formula  space group  case  lab value  method  remark  result
NiAs-type MgTe  P63/mmc  +1.5% biaxial strain in the (0001) plane  -  PET-OMAD-S (machine-learned potential)  -  strain energy per atom 3.460 meV atom⁻¹; mean in-plane stress (negative in compression) 1.409 GPa
Ru2FeAl  Fm-3m, no. 225  (110) biaxial strain, ε∥ = +1.6%, ε⊥ = 0  -  GGA-PBEsol  not the ground state  density of states within about 0.2 eV of the Fermi energy 0.745 states/eV per atom; mean Fermi speed 3.094 10⁵ m/s; spin polarisation near the Fermi level 59.56 %; largest atomic spin magnetic moment 2.667 μB; E_MAE (easy axis > 0) 0.004 meV atom⁻¹; uniaxial magnetocrystalline anisotropy constant Ku (positive for easy axis) 0.045 MJ/m³
BaLaPSe  R3m  on the lattice of SrLaPSe  -  GGA-PBEsol  -  calculated band gap Eg 0.59 eV
VCo4Al3  P4/mmm, no. 123  -  -  HSE  -  net magnetic moment μ 0.33 μ_B/atom
Pt3Cu5  I-4m2, no. 119  -  -  PET-OMat-S (machine-learned potential)  -  C44 83.10 GPa; polycrystalline Poisson's ratio ν (Hill average) 0.356; polycrystalline longitudinal sound velocity 4.269 km s⁻¹; polycrystalline shear wave velocity 2.020 km s⁻¹; elastic Debye temperature θD 285.3 K
Ti3Cu4  I4/mmm, no. 139  -  volume 13.86 Å³/atom (diffraction)  EAM (force field)  -  V/N 14.4 Å³ per atom
RuNi12Ga3  P4/mmm, no. 123  -  -  MS-PBEl  -  net magnetic moment μ 0.38 μ_B/atom
Mn2AlSi  I4/mmm, no. 139  NM calculation  -  GGA-PBEsol  -  unit-cell edge length a 3.996 Å; cell parameter along the c axis 5.651 Å; crystal density 6.071 g/cm³; mean nearest-neighbour (NN) spacing 2.447 Å
Nb2CrMn3Ir6  C2/m, no. 12  -  -  DFT-LDA  doubtful  calculated band gap Eg 0.00 eV
Cu6Pb  R-3m, no. 166  -  -  LDA (VWN)  -  density of states within about 0.2 eV of the Fermi energy 0.307 states/eV per atom
CuOF  C2/m, no. 12  -  -  BEEF-vdW  doubtful: the run may have ended in a false, metastable or unconverged electronic or spin state  density of states within about 0.2 eV of the Fermi energy 0.916 states/eV per atom; largest atomic spin magnetic moment 0.000 μB
Ga2AlAs3  I-4m2, no. 119  (001) biaxial strain, ε∥ = +2.4%, ε⊥ = 0  -  GFN1-xTB (tight binding)  -  lowest zone-center optical phonon frequency (negative if imaginary) 62.58 cm⁻¹
Ba2CaRuSe6  I4/m, no. 87  +1.2% (001) biaxial strain  -  SOGGA  -  calculated band gap Eg 0.00 eV
TiMoSi6C8  R3m, no. 160  under 5 GPa  -  r²SCAN  -  unit-cell edge length a 3.086 Å; cell parameter along the c axis 62.55 Å; crystal density 3.944 g/cm³; mean nearest-neighbour (NN) spacing 1.892 Å; min. Ti–1NN distance 1.967 Å; longest Ti bond length in the first coordination shell 2.090 Å
TaPtSSe3  P3m1  -  -  rVV10  -  C33 39.31 GPa; C44 12.86 GPa; polycrystalline Poisson's ratio ν (Hill average) 0.273
tellurium hexafluoride  Im-3m, no. 229  under 6 GPa  -  PET-OMat-S+D3(BJ) (machine-learned potential)  -  V/N 14.8 Å³ per atom
Hf5Cr  Cmmm, no. 65  -  -  r²SCAN  -  calculated band gap Eg 0.00 eV
V2Ga3  P-1  -  -  GGA-PBEsol  doubtful: it relaxed to a cell whose proportions differ from the given one's by over 8%  density of states within about 0.2 eV of the Fermi energy 0.435 states/eV per atom
SeO2  P42/mbc  -1.2% uniaxial strain along [100]  -  PBE0  -  calculated band gap Eg 5.73 eV
Cs3BiO4  Imm2  -  -  AM05  doubtful: it includes the strain energy of another functional's geometry  formation energy -1.27 eV per atom
Na4AuI5  R-3m  -  -  r²SCAN  -  V/N 32.2 Å³ per atom
B4NP2As  Pmm2  -  -  GFN1-xTB (tight binding)  doubtful: it relaxed to a cell whose proportions differ from the given one's by over 8%  V/N 14.2 Å³ per atom
Ba2IrO6  Fm-3m, no. 225  -  -  GGA-PBEsol  -  V/N 14.6 Å³ per atom
Ga3PAs2  Immm, no. 71  -  -  GFN1-xTB (tight binding)  -  V/N 19.2 Å³ per atom
CdScAu  P-62m, no. 189  -  -  HSE  -  formation energy -0.59 eV per atom
Cd2Zn6S5Te3  P3m1  -  -  r²SCAN  -  calculated band gap Eg 0.16 eV
Cr2Co3Sn2  R3m  +2% biaxial strain in the (0001) plane, other dimensions held  -  GGA-PBEsol  -  net magnetic moment μ 0.73 μ_B/atom
RuAgF6  P-31c, no. 163  under 10 GPa  -  r²SCAN  -  largest atomic spin magnetic moment 1.684 μB
orthorhombic dinickel silicide  -  (100) biaxial strain, ε∥ = -2.25%, ε⊥ = 0  unstrained Ni2Si (Pnma): band gap 0 eV (metallic, no gap)  HSE  -  calculated band gap Eg 0.00 eV
SrCo2SiGe  I4mm  on the lattice of SrRh2SiGe  -  r²SCAN  -  density of states within about 0.2 eV of the Fermi energy 0.532 states/eV per atom; spin polarisation near the Fermi level 3.79 %; largest atomic spin magnetic moment 0.682 μB
Ca2LaAsO6  P21/c  on the lattice of Ca2LaSbO6  -  r²SCAN  -  calculated lowest direct bandgap 3.691 eV
WS2  Pa-3  -  WS2 (R3m): volume 17.74 Å³/atom (diffraction)  rev-vdW-DF2  -  V/N 17.1 Å³ per atom